HSE06 gives Ba(SH)2 (P-3m1) a calculated band-gap energy of 4.23 eV. HSE06 gives SiI2Cl (C2/m) a calculated band-gap energy of 4.25 eV. HSE06 gives PbCdF6 (R-3) a calculated band-gap energy of 4.30 eV. HSE06 gives KSi₂O₃N (P6₃22) a calculated band-gap energy of 5.59 eV. HSE06 predicts that β-AuSe (C2/m) has a calculated band-gap energy of 0.00 eV. Measurements on AuSe (C2/m) find a band gap of 0.7 eV (β, bulk). HSE06 predicts that Ag₂InAlTe₄ (I-4) has a calculated band-gap energy of 1.52 eV. HSE06 predicts that KPO2F2 (Pnma) has a calculated band-gap energy of 7.38 eV. HSE06 predicts that P₃N₃Br₃F₃ (Cmc2₁) has a calculated band-gap energy of 5.94 eV. r²SCAN gives Zn2GeS4 (Pmn21) a calculated band-gap energy of 2.83 eV. HSE06 predicts that CuCd₂InSe₄ (I-42m) has a calculated band-gap energy of 1.01 eV. Measurements on CuCd2InSe4 (alloy, F-43m) find a band gap of 1.05 eV. HSE06 gives Ga₂O₃ (Cc) a calculated band-gap energy of 3.88 eV. In the lab, Ga2O3 (C2/m) shows a band gap of 4.98 eV. GW (G0W0@r2SCAN) gives SrCaSi (Pnma) (start: r²SCAN) a calculated band-gap energy of 1.00 eV. HSE06 gives BaSi7N10 (Pc) a calculated band-gap energy of 5.27 eV. r2SCAN+U predicts that ZnMnTi₂O₆ (R3) has a calculated band-gap energy of 2.51 eV. GW (G0W0@HSE06) gives Zn₂Si₂AsP₃ (C2) a calculated band-gap energy of 2.19 eV. GGA-PBEsol predicts that W₂CoB₂ (Immm) has a calculated band-gap energy of 0.00 eV. r²SCAN gives Ti₆Pd₇Al₁₆ (Fm-3m) a calculated band-gap energy of 0.00 eV. HSE06 predicts that LiBC (P6₃/mmc) has a calculated band-gap energy of 1.62 eV. QSGW predicts that zincblende InP (F-43m) has a calculated band-gap energy of 1.61 eV. Experimentally, it has a band gap of 1.42 eV (zincblende, direct). r²SCAN predicts that Ba₂BiTaO₆ (R-3) (no spin) has a calculated band-gap energy of 2.91 eV. In the lab, Ba2BiTaO6 (R-3) shows a band gap of 3.2 eV (film, 40 nm, optical absorption). HSE06 predicts that Hf₇SiO₁₆ (P1) has a calculated band-gap energy of 6.10 eV. HSE06 predicts that chalcopyrite MgGeAs₂ has a calculated band-gap energy of 1.57 eV. HSE06 predicts that ScSe₅ (Cmcm) has a calculated band-gap energy of 0.00 eV. HSE06 predicts that elpasolite-type Cs₂AgInF₆ has a calculated band-gap energy of 4.09 eV. GW (G0W0@HSE06) predicts that Mg₂ZnS₃ (Cc) has a calculated band-gap energy of 5.10 eV. r²SCAN predicts that MgZn3O4 (Pm-3m) has a calculated band-gap energy of 1.88 eV. When MgZn3O4 (alloy, P63mc) is measured, the band gap is 3.83 eV (film, optical absorption). HSE06 gives Cd₂Pb₂As₃P (C2) a calculated band-gap energy of 0.00 eV. HSE06 with spin-orbit coupling gives CaNbO₄ (P2₁/c) a calculated band-gap energy of 3.86 eV. r²SCAN predicts that Cu₂GaAlS₄ (I-4) has a calculated band-gap energy of 1.71 eV. GW (G0W0@r2SCAN) predicts that AgInSiSe₄ (I-4) has a calculated band-gap energy of 2.48 eV. HSE06 predicts that Ca₂RuIrO₆ (P2₁/c) has a calculated band-gap energy of 0.74 eV. HSE06 gives Li₄InF₇ (P-1) a calculated band-gap energy of 7.57 eV.